formula & symmetry & system & theory & remark & calculated energy band gap [eV] & expt. \\
\hline
PdZnO$_{3}$ & R-3, #148 & - & HSE06 & - & 2.8 & - \\
Au$_{2}$CaO$_{4}$ & I4$_{1}$/a, #88 & - & r²SCANh & - & 3.0 & - \\
Co$_{2}$Ge$_{3}$Te$_{3}$ & R-3, #148 & - & r²SCAN+rVV10 & - & 0.4 & - \\
Be$_{2}$MgS$_{3}$ & Imm2, #44 & - & HSE06 & - & 4.0 & - \\
ZnSb$_{2}$ & P2$_{1}$/c, #14 & - & HSE06 & - & 0.9 & - \\
Bi2Ta3Nb3S12 & P-62m & - & HSE06 & without spin-orbit coupling & 0.3 & - \\
Ca$_{5}$B$_{3}$O$_{9}$F & Cm, #8 & - & HSE06 & - & 6.0 & - \\
Rb$_{3}$As$_{9}$P$_{2}$ & Pbcn, #60 & - & DD-r²SCANH with spin-orbit coupling & - & 2.7 & - \\
CaCO$_{3}$ & Cc, #9 & - & r²SCAN & - & 5.8 & - \\
VCu$_{3}$O$_{4}$ & C2, #5 & spin-restricted & r²SCAN+U & - & 1.2 & VCu3O4 (I-42m): optical gap 1.17 eV (roughly, at an unstated temperature, by diffuse reflectance, on a powder) \\
W$_{2}$VCsN$_{6}$ & I4$_{1}$/a, #88 & - & HSE06 & - & 2.4 & - \\
Sr$_{3}$AgHBrF$_{3}$ & Imm2 & - & HSEsol & - & 1.4 & - \\
ordered Sn$_{0.75}$Ge$_{0.25}$S & R3, #146 & - & r²SCANh & - & 2.0 & Sn0.75Ge0.25S (Pnma): band gap 1.27 eV (nanostructure, diffuse reflectance) \\
Lu$_{4}$Ba$_{3}$O$_{9}$ & R32, #155 & - & HSE06 & - & 4.7 & Lu4Ba3O9 (R3): band gap 5.64 eV (powder, diffuse reflectance) \\
IrNaSe$_{2}$ & P-3m1, #164 & - & an optimally tuned hybrid with spin-orbit coupling & - & 1.5 & - \\
zinc-blende GaP & F-43m & - & HSE06 & - & 2.3 & band gap 2.26 eV (300 K) \\
Pd6TeO8 & Fm-3m & - & r²SCAN+rVV10 & - & 0.0 & - \\
nacaphite (Na$_{2}$CaPO$_{4}$F) & - & - & HSE06 & - & 6.7 & - \\
Sr2ScGaO5 & Ima2 & - & HSE06 & - & 4.5 & - \\
NaF$_{3}$ & P-3c1, #165 & - & HSE06 & - & 4.1 & - \\
Sr$_{2}$RuPbC$_{24}$H$_{24}$Cl$_{8}$ & P-1, #2 & - & r²SCAN+rVV10 & - & 0.8 & - \\
Be$_{11}$Zn$_{2}$S$_{12}$ & C2, #5 & - & HSE06 & - & 2.2 & - \\
BeLaB$_{3}$O$_{7}$ & Pc, #7 & - & r²SCAN+rVV10 & - & 5.2 & - \\
BeZn$_{3}$Te$_{4}$ & P-43m, #215 & - & HSE06 & - & 2.7 & - \\